DFT-PBEsol predicts that ordered BaZr₀.₅Ti₀.₅O₃ (Amm2) ((001) plane strained biaxially by -1.5%) (remark: doubtful) has a hole mass (harmonic mean over directions) of 1.264 m_e. DFT-PBE gives the scandium manganese boride ScMnB₄ (Pbam) a net moment of 0.14 μB per atom. rSCAN gives HfGe₂Si₃N₈ (C2) a calculated smallest direct gap of 2.471 eV. DFT (r2SCAN) predicts that the lanthanum iridium germanide LaIr₃Ge₂ (P6/mmm) (uniaxial [11̄00] strain of +1.5%) has a density of states within about 0.2 eV of the Fermi level of 0.293 states/eV per atom, an energy relative to the unstrained cell of 3.295 meV/atom and a uniaxial stress, positive in tension of 3.930 GPa. DFT (r2SCAN) gives the vanadium niobium oxide VNbO₄ (P4̄m2) (pressurized to 4 GPa) a density of states within about 0.2 eV of the Fermi level of 0.081 states/eV per atom, a spin polarisation near the Fermi level of 72.21 % and a largest spin moment on one atom of 1.825 μB. DFT-PBE predicts that a sheet of Ge2AsP has a calculated smallest direct gap of 1.595 eV. PET-OMat-S (machine-learned potential) predicts that a 2D form of Bi₂SeTe₂ (remark: without LO-TO splitting) has a top optical phonon of 152 cm⁻¹. Measurements on PtS2 (P-3m1) find a volume of 18.26 Å³/atom (diffraction). GFN1-xTB (tight binding) gives platinum disulfide (PtS₂) (P3̄m1) a volume of 16.2 Å³ per atom. DFT-PBEsol gives copper(I) tetrachloroaluminate (CuAlCl₄) (Cmmm) an energy of formation of -1.13 eV per atom. MACE-MPA-0 (machine-learned potential) gives ordered Ta₁.₅Nb₀.₅S₅ (Pmm2) (remark: without LO-TO splitting) a top optical phonon of 378 cm⁻¹. DFT-PBEsol gives magnesium oxide (MgO) (P4₂/mnm) (uniaxial [001] strain of -1%) a hole mass (harmonic mean over directions) of 1.944 m_e, an energy relative to the unstrained cell of 0.493 meV/atom and a uniaxial stress, positive in tension of -1.256 GPa. DFT-PBE gives ZrTi3O8 (P1) (+0.5% biaxial strain in the (001) plane) a calculated smallest direct gap of 2.648 eV. DFT-PBE predicts that ordered LuTa₀.₅Nb₀.₅O₄ (Immm) has an energy of formation of -3.10 eV per atom. PET-OMat-S (machine-learned potential) gives the strontium manganese iron oxide Sr₂MnFeO₆ (P4/mmm) a bulk modulus of 124 GPa. MS2 gives intermetallic MgLiSn (F4̄3m) a density of states within about 0.2 eV of the Fermi level of 0.419 states/eV per atom and a mean Fermi velocity of 8.507 10⁵ m/s. DFT (LDA) predicts that ordered Ga₀.₅Al₀.₅N (P3m1) (under biaxial strain of +1.5% in the (101̄0) plane, other dimensions fixed) has an energy relative to the unstrained cell of 7.199 meV/atom and a mean in-plane stress, positive in tension of 6.950 GPa.